DFT results

DFT-PBE run on AgAs2 [I4/mcm] finished: volume = 20.0 Å³/atom
SevenNet-0 (machine-learned potential) run on rutile GeO2 [P42/mnm], -1% biaxial strain in the (001) plane finished: energy relative to the unstrained cell = 1.813 meV/atom, mean in-plane stress, positive in tension = -3.034 GPa
rev-vdW-DF2 run on Li7Sn2 [Cmmm] finished: volume = 17.9 Å³/atom; vs experimental value: volume = 17.84 Å³/atom (diffraction)
revPBE run on spinel Al2CdO4 [Fd-3m] finished: volume = 11.1 Å³/atom
DFT-PBE run on Fe9P7Tm5 [Amm2] (remark: 4f levels left out) finished: calculated gap between filled and empty bands at the mesh's k-points, which can be wider than the band gap (0 if under 0.1 eV) = 0.00 eV
MS2 run on Cl4LiNa3 [P-43m] finished: energy of formation = -1.88 eV/atom
PBE+D3(BJ) run on Mo3S8W [Cm], under uniaxial strain of +1% in the [010] direction finished: energy relative to the unstrained cell = 1.102 meV/atom, uniaxial stress, positive in tension = 2.131 GPa
PET-MAD-S 1.6 (machine-learned potential) run on NiSi4Ti3 [Pm], biaxially strained by +1.5% in the (001) plane finished: volume = 14.2 Å³/atom
DFT-r2SCAN run on AgCl6Cs2Sc [Fm-3m] finished: lowest optical phonon at the zone centre (negative if imaginary) = 48.44 cm⁻¹
DFT (LDA) run on YZrFe4 [F-43m] (remark: doubtful: it includes the strain energy of another functional's geometry) finished: energy of formation = -0.21 eV/atom
PW91 run on NSc [P63mc], lattice fixed to that of InN finished: calculated band gap = 2.76 eV; vs experimental value: unstrained NSc (Fm-3m): band gap = 0.9 eV
DFT-PBE run on Al2GaSb3 [P3m1], under uniaxial strain of -2.4% in the [0001] direction finished: lattice constant a = 4.428 Å, lattice constant c = 10.51 Å, density = 4.552 g/cm³, mean distance to the nearest neighbour = 2.662 Å, shortest distance from Ga to its first shell of neighbours = 2.658 Å, longest distance from Ga to its first shell of neighbours = 2.692 Å
DFT-r2SCAN run on InN4Sc2Y [P2/m], under uniaxial strain of -1% in the [001] direction finished: volume = 12.5 Å³/atom
DFT-r2SCAN run on AlCuNbRu [Pmmm], +2.4% (001) biaxial strain, out-of-plane dimension fixed finished: mean distance to the nearest neighbour = 2.692 Å, shortest distance from Al to its first shell of neighbours = 2.692 Å, longest distance from Al to its first shell of neighbours = 2.713 Å
vdW-DF-C09 run on BaO6SrTi2 [Amm2] (remark: doubtful: it includes the strain energy of another functional's geometry) finished: energy relative to the Imm2 order = -6.441 meV/atom
DFT-PBE run on CdS4Zn3 [Pm], lattice fixed to that of CdZn3Se4 finished: calculated band gap = 1.34 eV; vs experimental value: Cd0.25Zn0.75S (alloy, P63mc): band gap = 3.2 eV (film, optical absorption)